| compound | symmetry | observed | theory | remark | calculated bandgap energy [eV] |
|---|---|---|---|---|---|
| K4La3CeS8 | R-3m, No. 166 | - | HSE06 | - | 3.05 |
| Na2PbBr4 | Cmmm, No. 65 | - | HSE06 | - | 4.07 |
| Cs4Al2S5 | P-1, No. 2 | - | HSE06 | - | 4.09 |
| HoErCF2 | P3m1, No. 156 | - | HSE06 | 4f levels left out | 1.95 |
| ZrRhCuSn | F-43m, No. 216 | - | HSE06 | - | 0.16 |
| Tl5Mg3Cl12 | P-62m, No. 189 | - | r²SCAN+rVV10 | - | 0.00 |
| PdSCl2 | P-1, No. 2 | - | HSE06 | - | 2.55 |
| CaPt2Sb2 | P21/m | - | HSE06 | - | 0.00 |
| Na3CrV2Te6 | C2/m | - | HSE06 | - | 0.00 |
| Rb3Ac2NpS6 | C2/m, No. 12 | - | HSE06 | - | 2.33 |
| La5Tc2O12 | C2/m, No. 12 | - | r2SCAN | - | 0.23 |
| Hf6Ru5Rh | Immm | - | r2SCAN | - | 0.00 |
| Li2TeO3 | C2/c | - | r²SCAN+rVV10 | - | 3.90 |
| UCo6Ge6 | P6/mmm, No. 191 | - | HSE06 | - | 0.00 |
| Cs2CdSn | Cmcm, No. 63 | - | HSE06 | - | 0.63 |
| CsAl3(Se2O5)3(SeO3)2 | P-62c, No. 190 | - | HSE06 | - | 4.98 |
| Bi2MoO6 | I-42m, No. 121 | Bi2MoO6 (orthorhombic, Pca21): band gap 2.74 eV (powder, UV-vis diffuse reflectance) | HSE06 | - | 3.90 |
| AgAuIn2S4 | I-42m | - | r²SCAN+rVV10 | - | 0.13 |
| Na2AuNpO6 | C2/m, No. 12 | - | HSE06 | - | 2.05 |
| La2AgSn8 | P4/mmm, No. 123 | - | r2SCAN | - | 0.00 |
| C14H28N2O4 | P-1, No. 2 | - | HSE06 | - | 4.01 |
| Li2MgSnBr6 | R3, No. 146 | - | HSE06 | - | 3.95 |
| Ca2AgAu2 | Immm, No. 71 | - | r2SCAN | - | 0.00 |
| Ca2LaCuSe4 | Cmcm, No. 63 | - | HSE06 | - | 1.64 |